Computed values

## ordered In0.5Al0.5P0.5Sb0.5 (P-4m2)
PBEsol results
lowest optical phonon at the zone centre (negative if imaginary): 45.85 cm⁻¹

## Fe2Mn3O5 (R-3m)
MACE-MPA-0 (machine-learned potential) results
shear modulus (Hill average): 42.90 GPa
Young's modulus (Hill average): 119.1 GPa
elastic constant C11: 268.9 GPa
elastic constant C12: 154.2 GPa
elastic constant C13: 124.3 GPa
elastic constant C33: 261.8 GPa

## Mg2ScNbO6 (Pmm2)
SevenNet-0 (machine-learned potential) results
energy of formation: -2.63 eV/atom

## ordered Si0.5Sn0.5 (Cm)
LAK results
calculated band gap: 0.00 eV

## ordered GeZr0.5Ti0.5O3 (R3m), uniaxially strained by +1.2% along [0001]
SevenNet-0 (machine-learned potential) results
volume: 13.9 Å³/atom

## 2H-InCuO2 (P6_3/mmc)
MACE-MPA-0 (machine-learned potential) results
shear modulus (Hill average): 32.05 GPa
Young's modulus (Hill average): 87.57 GPa
elastic constant C11: 146.4 GPa
elastic constant C12: 64.35 GPa
elastic constant C13: 83.59 GPa
elastic constant C33: 278.1 GPa

## L12 Al3Y
r²SCAN results
volume: 19.1 Å³/atom

## ordered Sn0.125Si0.875 (I-42m)
LDA results
mean electron mass: 0.26 m_e

## CoRu3 (Pmm2)
PBE results
net moment: 0.10 μB/atom

## MgZn6O7 (C2/m), +2.4% uniaxial strain along [010]
r²SCAN results
remark: doubtful
hole mass (harmonic mean over directions): 0.954 m_e

## BiAgO2 (R-3m)
PBE+D3(BJ) results
hole mass (harmonic mean over directions): 1.535 m_e

## CdZn2Sn (F-43m)
LDA results
remark: doubtful: it includes the strain energy of another functional's geometry
energy of formation: 0.23 eV/atom

## InTlP2 (R3m), +2% (11-20) biaxial strain, out-of-plane dimension fixed
PBE+D3 results
calculated band gap: 0.00 eV

## AlCuF4 (Cmmm)
PBE+D4+U results
mean electron mass: 0.58 m_e

## ordered Cd0.75Zn0.25S0.5Se0.5 (R3m), biaxial ε_∥ = -3%, (11-20) plane
PBEsol results
strain normal to the (11-20) plane: 3.335 %

## LiYZn4Ge4 (P4mm)
PBEsol results
energy of formation: -0.23 eV/atom

## NbCuO3 (R-3c), biaxial ε_∥ = -1%, (0001) plane
PBE results
lattice constant a: 5.158 Å
lattice constant c: 14.56 Å
density: 6.073 g/cm³
mean distance to the nearest neighbour: 1.980 Å
shortest distance from O to its first shell of neighbours: 1.972 Å
longest distance from O to its first shell of neighbours: 2.014 Å

## HfFe6Ga6 (Immm)
LDA results
net moment: 0.71 μB/atom

## La5AlO9 (P3m1)
PBEsol results
calculated band gap: 2.40 eV

## ordered BaZr0.5Ti0.5O3 (P4/mmm), uniaxially strained by +1% along [110]
LDA results
mean transverse strain: -0.245 %

## Na2Mn2PAs (P4mm), spins ferromagnetic
PBE results
net moment: 0.49 μB/atom

## ordered Al0.5Ga1.5O3 (R3)
SevenNet-l3i5 (machine-learned potential) results
volume: 9.7 Å³/atom

## Ti2TaWAl8 (Imm2)
PBE results
density of states within about 0.4 eV of the Fermi level: 0.491 states/eV per atom

## In2ZnTe4 (I-4), biaxial ε_∥ = -1%, (001) plane
HSE06@PBE results
calculated smallest direct gap: 1.636 eV
lab value: unstrained In2ZnTe4 (I-4): smallest direct gap = 1.87 eV (reflectivity)

## Al5InN6 (P3m1), biaxial ε_∥ = -2.4%, (0001) plane
LDA results
energy relative to the unstrained cell: 18.37 meV/atom
mean in-plane stress, positive in tension: -11.03 GPa

## Co2Pd (P-3m1), +0.75% biaxial strain in the (0001) plane
MEAM (force field) results
energy relative to the unstrained cell: 1.459 meV/atom
mean in-plane stress, positive in tension: 2.455 GPa

## Al3InSc3N7 (I4mm), under +4.5% shear between [110] and [001]
PBEsol results
remark: doubtful: the gap is so narrow that the bands may be inverted
mean electron mass: 0.25 m_e

## MoZrN2 (R-3m)
LDA results
density of states within about 0.2 eV of the Fermi level: 0.556 states/eV per atom
mean Fermi velocity: 4.734 10⁵ m/s

## Al2InN3 (Cmc2_1), biaxial ε_∥ = -1%, (001) plane
PBE0@PBE results
calculated band gap: 4.24 eV

## cubic ZrPbO3
r²SCAN results
volume: 14.3 Å³/atom
lab value: ZrPbO3 (Pbam): volume = 14.25 Å³/atom (300 K, diffraction)

## beta-LiPb (Pm-3m), -3.6% uniaxial strain along [110]
PBEsol results
density of states within about 0.2 eV of the Fermi level: 0.342 states/eV per atom
mean Fermi velocity: 13.68 10⁵ m/s
energy relative to the unstrained cell: 4.749 meV/atom
uniaxial stress, positive in tension: -1.988 GPa

## TaCr3CN3 (P3m1), uniaxially strained by -0.8% along [0001]
WC results
density of states within about 0.2 eV of the Fermi level: 0.416 states/eV per atom